| compound | symmetry | system | method | remark | result | experiment |
|---|---|---|---|---|---|---|
| As<sub>4</sub>Se<sub>3</sub> | R-3m, no. 166 | at 3 GPa | r2SCAN+D3(BJ) | - | lowest Γ-point phonon frequency excluding acoustic modes (imaginary reported as negative) 35.03 cm⁻¹ | - |
| KAg<sub>2</sub>Sb | Fm-3m, no. 225 | - | AM05 | - | V/N 22.8 Å3/atom | - |
| IrInS | Pmn2<sub>1</sub>, no. 31 | - | SOGGA | - | electron effective mass m* 0.48 mₑ | - |
| NaCuHgSnS<sub>4</sub> | I-4, no. 82 | - | HSE06 hybrid DFT | - | V/N 24.1 Å3/atom | - |
| Sc<sub>2</sub>ZnGeO<sub>6</sub> | R3, no. 146 | +5.4% shear strain between [11-20] and [1-100] | DFT (PBEsol) | without LO-TO splitting | top zone-centre optical mode 652 cm⁻¹ | - |
| D022 VPt3 | I4/mmm | - | HSE06 hybrid DFT | - | net magnetization 0.30 μ_B/atom | saturation moment per atom = 0.025 μB (4.2 K, high-field magnetization to 150 kOe) |
| RaSr2Se3 | P-3m1 | -1% biaxial strain in the (11-20) plane | HSE06 hybrid DFT | - | computed energy gap 2.92 eV | - |
| Sc<sub>3</sub>GeSe<sub>2</sub> | Immm, no. 71 | -1.5% uniaxial strain along [100] | HSE06 hybrid DFT | - | average DOS within approximately ±0.2 eV of the Fermi level 0.255 states/eV per atom; ΔE vs. the undeformed cell 1.916 meV/atom; uniaxial tensile stress (negative in compression) -1.957 GPa | - |
| Cd2Zn2SeTe3 | R3m | - | Stillinger-Weber (force field) | - | arithmetic mean of the Voigt and Reuss shear moduli 21.79 GPa; VRH-averaged elastic modulus E 57.14 GPa; elastic modulus C<sub>11</sub> 80.51 GPa; elastic modulus C<sub>12</sub> 36.33 GPa; elastic modulus C<sub>13</sub> 33.42 GPa; elastic modulus C<sub>33</sub> 86.37 GPa | - |
| Sr<sub>2</sub>GeO<sub>4</sub> | Ama2, no. 40 | -2% biaxial strain in the (010) plane | r2SCAN meta-GGA | - | distance from oxygen to the furthest atom in its first coordination sphere 1.768 angstrom; strain component in the direction normal to (010) 3.086 % | - |
| LiBeP | P4/nmm, no. 129 | +0.75% uniaxial strain along [001] | HSE06@PBE | - | computed energy gap 1.85 eV | - |
| Sr2Ni2Si5Ge | Amm2 | - | r2SCAN+rVV10 | - | V/N 17.2 Å3/atom | - |